First-principles data

formula  symmetry  system  method  remark  result  experimental value
trigonal Hf2SeS  No. 164  lattice fixed to that of Ti2SeS  r2SCAN+rVV10  -  N(E) within ~0.4 eV of E_F 0.369 states/eV per atom  -
monoclinic ZnSn2MgTe4  No. 10  -  BEEF-vdW  -  atomic volume 30.1 A^3/atom  -
monoclinic SnIn4Mg4  No. 8  lattice fixed to that of Mg4In4Ga  DFT (r2SCAN)  -  N(E) within ~0.2 eV of E_F 0.370 states/eV per atom  -
monoclinic Zn2Co2Ce3  No. 12  lattice fixed to that of La3Co2Zn2  DFT-PBEsol  -  total magnetic moment per atom 0.11 μB per atom  -
cubic barium hexaboride (BaB6)  No. 221  -  hybrid DFT (HSE06)  -  computed E_g (direct) 0.391 eV; VRH shear modulus G 139.3 GPa; VRH Young's modulus 319.9 GPa; single-crystal elastic constant C11 404.5 GPa; single-crystal elastic constant C12 25.26 GPa; single-crystal elastic constant C44 113.1 GPa  Young's modulus = 385.4 GPa (293 K)
trigonal Al2Pd4Mg3  No. 164  -  hybrid DFT (HSE06)  -  N(E) within ~0.2 eV of E_F 0.292 states/eV per atom  -
tetragonal Cu3Ta2  No. 129  -  SCAN  doubtful: it includes the strain energy of another functional's geometry  ΔH_f 0.08 eV per atom  -
triclinic C14H10N4O4  No. 2  -  HSE06+D3  doubtful  electron band mass 4.80 m0  -
tetragonal Al3Cu2  No. 139  -  DFT (r2SCAN)  -  atomic volume 13.8 A^3/atom  -
orthorhombic AlIn4P4Sb  No. 44  pressure: 1 GPa  DFT (r2SCAN)  -  lattice constant a 4.182 Å; b lattice parameter 4.183 Å; c-axis lattice parameter 29.53 Å; crystallographic density D_x 4.705 g/cm3; ⟨d_NN⟩ 2.530 Å; smallest first-neighbour distance of antimony 2.746 Å  -
HfCrIr2  P2/m  -  DFT-PBEsol  -  589 nm reflectivity 60.47 %; RI at 589 nm 4.760; 589 nm extinction coefficient 3.871; RI at 193 nm 1.606; 193 nm extinction coefficient 2.544  -
rhombohedral AlGa3Zn2O8  No. 166  -  HSEsol  -  computed E_g (direct) 4.743 eV  -
MgScAl6  P4/mmm  -  DFT (r2SCAN)  -  K_0 85 GPa  -
monoclinic Se2S  No. 4  pressure: 8 GPa  DD-r2SCANH  -  computed bandgap 1.57 eV  -
tetragonal AlInZrV  No. 99  -  PET-OMAD-S (machine-learned potential)  -  VRH shear modulus G 54.50 GPa; VRH Young's modulus 141.1 GPa; single-crystal elastic constant C11 189.0 GPa; single-crystal elastic constant C12 67.47 GPa; single-crystal elastic constant C13 90.00 GPa; single-crystal elastic constant C33 158.8 GPa  -
rhombohedral zirconium silicate (ZrSiO4)  No. 166  -  r2SCAN+rVV10  doubtful: it includes the strain energy of another functional's geometry  ΔH_f -2.73 eV per atom  ZrSiO4 (I41/amd): formation enthalpy = -2024 kJ/mol (298 K, NIST-JANAF thermochemical tables)
tetragonal RhRb5SeO2  No. 123  -  hybrid DFT (HSE06)  -  total magnetic moment per atom 0.22 μB per atom  -
L10 NiFe  P4/mmm  +3.38% shear strain between [001] and [100]  DFT (r2SCAN)  -  N(E) within ~0.2 eV of E_F 0.550 states/eV per atom; ⟨v_F⟩ 5.671 10⁵ m/s; spin polarization near the Fermi level -55.89 %; maximum spin magnetic moment on a single atom 3.030 μB  unstrained Fe0.5Ni0.5 (alloy, Fm-3m): ordered moment = 2.54 μB (single crystal, for Fe, 300 K, disordered, neutron scattering)
TiNiAl6  C2  -  MEAM (force field)  -  K_0 120 GPa  -
NiAs-type titanium monoselenide  -  pressure: 3 GPa  PET-OMAD-S (machine-learned potential)  -  atomic volume 16.1 A^3/atom  TiSe (P63/mmc) at ambient pressure: volume = 17.06 Å³/atom (diffraction)
rhombohedral AlAuIn5N7  No. 160  -  OFR2  -  N(E) within ~0.4 eV of E_F 0.207 states/eV per atom  -
orthorhombic Ir5CrSc6  No. 71  -  BLYP  -  N(E) within ~0.4 eV of E_F 0.526 states/eV per atom; spin polarization near the Fermi level -19.94 %; maximum spin magnetic moment on a single atom 3.108 μB  -
trigonal La2GeBr2  No. 164  -  rev-vdW-DF2  -  single-crystal elastic constant C33 25.34 GPa; single-crystal elastic constant C44 12.46 GPa; Voigt-Reuss-Hill Poisson ratio ν_VRH 0.255  -
orthorhombic TlMoOF2  No. 74  Imma atomic arrangement  PBEsol+DMFT  -  largest long-lived d-shell local moment in the paramagnetic state 0.872 μB; largest instantaneous d-shell magnetic moment 1.887 μB; effective mass enhancement 2.089  -
monoclinic GaMn16Ge  No. 12  -  DFT (r2SCAN)  -  N(E) within ~0.4 eV of E_F 1.090 states/eV per atom  -
tetragonal Cu3Pt4W  No. 139  -  EAM (force field)  -  K_0 206 GPa  -
rhombohedral CuMgCl3  No. 148  -  PET-OMAD-S (machine-learned potential)  -  VRH shear modulus G 6.97 GPa; VRH Young's modulus 18.31 GPa; single-crystal elastic constant C11 66.39 GPa; single-crystal elastic constant C12 29.56 GPa; single-crystal elastic constant C13 4.40 GPa; single-crystal elastic constant C33 9.05 GPa  -
tetragonal USbTe  No. 129  -  DFT-PBEsol  doubtful  N(E) within ~0.2 eV of E_F 2.400 states/eV per atom  -
orthorhombic mercuric chloride (HgCl2)  No. 62  -  rVV10  doubtful: it includes the strain energy of another functional's geometry  ΔH_f -0.70 eV per atom  formation enthalpy = -0.7749 eV/atom (298.15 K)
monoclinic Ta2S5  No. 15  -  DFT (r2SCAN)  -  ΔH_f -0.93 eV per atom  -
γ-pentaniobium trisilicide  -  -  DFT-PBEsol  -  atomic volume 15.9 A^3/atom  Nb5Si3 (I4/mcm): volume = 16.03 Å³/atom (diffraction)
tetragonal Ag2ScO4  No. 88  -  DFT (LDA)  doubtful: a missing or small moment may come from starting with too little spin, or none  N(E) within ~0.4 eV of E_F 0.509 states/eV per atom  -